Simulation summary

In2CuGa3O6 (C2/m) by DFT-HSE06 → formation energy -1.35 eV/atom
tetragonal Ta-Nb-Pd compound TaNb2Pd3 (No. 123) by PBEsol+SOC (remark: doubtful: it includes the strain energy of another functional's geometry) → formation energy -0.31 eV/atom
anti-CdI2-type Ta2C by SG4 → formation energy -0.67 eV/atom; vs experimental value: formation enthalpy = -200 kJ/mol (give or take 0.033, derived from data at 1,740 to 1,900 K, at 298 K, from equilibrium pressures of CO)
MoGaOBr4 (C2) by rVV10 → formation energy -1.14 eV/atom
CdRuNiPb (F-43m) by DFT-PBEsol → formation energy 0.32 eV/atom
orthorhombic actinium lutetium selenide (AcLuSe3) (No. 63) by DFT-HSE06 → formation energy -2.21 eV/atom
trigonal InAl3SbAs3 (No. 156) by PET-MAD-S 1.6 (machine-learned potential) → formation energy -0.44 eV/atom
monoclinic potassium mercury chloride (K2HgCl4) (No. 12) by DFT-r2SCAN → formation energy -1.62 eV/atom
GaIn2BP4 (Pm) by LAK (remark: doubtful: it includes the strain energy of another functional's geometry) → formation energy -0.28 eV/atom
trigonal NbSn3S2Se6 (No. 156) by r2SCAN+D3(BJ) → formation energy -0.37 eV/atom
monoclinic lutetium tantalum oxide (LuTaO4) (No. 12) by DFT-HSE06 (remark: doubtful: it includes the strain energy of another functional's geometry) → formation energy -3.34 eV/atom
tetragonal Ti-Ta-Cu compound Ti4TaCu3 (No. 123) by DFT-r2SCAN → formation energy -0.02 eV/atom
InAlO2 (Pna21) by DFT (LDA) (remark: doubtful: it includes the strain energy of another functional's geometry) → formation energy -2.27 eV/atom
tetragonal Pt-In-Al compound Pt6InAl (No. 123) by DFT-HSE06 → formation energy -0.68 eV/atom
hexagonal magnesium zirconium indium carbide (MgZr4InC2) (No. 187) by DFT-HSE06 → formation energy -0.71 eV/atom
Mg2Cu6C (Fm-3m) by PET-MAD-S 1.6 (machine-learned potential) → formation energy 0.13 eV/atom
tetragonal Zr2Si2TeSe (No. 99) by DFT-HSE06 → formation energy -1.06 eV/atom
rhombohedral RbIO3 (No. 160) by DFT (LDA) → formation energy -1.33 eV/atom
tetragonal lithium scandium gallium telluride (Li2ScGaTe4) (No. 82) by optB88-vdW (remark: doubtful: it includes the strain energy of another functional's geometry) → formation energy -0.84 eV/atom
HfNi2Cu (I-4m2) by DFT-r2SCAN → formation energy -0.35 eV/atom
PbGeCl2I2 (P-1) by rVV10 → formation energy -1.00 eV/atom
trigonal Ge2SiC (No. 156) by DFT-r2SCAN → formation energy 0.44 eV/atom
monoclinic barium arsenide (BaAs2) (No. 11) by AM05 → formation energy -0.85 eV/atom
rhombohedral copper bismuth sulfide (CuBiS2) (No. 166) by RPA@r2SCAN → formation energy -0.33 eV/atom; vs experimental value: CuBiS2 (Pnma): formation enthalpy = -138.2 kJ/mol (298 K, EMF)
orthorhombic In3Ga3SbAs5 (No. 25) by DFT-PBEsol → formation energy -0.20 eV/atom
In2AlGaTe3Se (Cm) by DFT-r2SCAN → formation energy -0.47 eV/atom
trigonal In2Ga2AsSb3 (No. 156) by DFT-r2SCAN → formation energy -0.20 eV/atom
Zr3MoW2Si3 (Amm2) by DFT-PBEsol → formation energy -0.62 eV/atom
CaPdGa2Sn (I4mm) by DFT-HSE06 → formation energy -0.64 eV/atom
TaZr2 (P6/mmm) by DFT (LDA) → formation energy 0.14 eV/atom
monoclinic scandium indium gallium nitride (Sc2InGaN4) (No. 12) by DFT (LDA) (remark: doubtful: it includes the strain energy of another functional's geometry) → formation energy -1.41 eV/atom
hexagonal francium lutetium telluride (FrLuTe2) (No. 194) by rVV10 → formation energy -1.27 eV/atom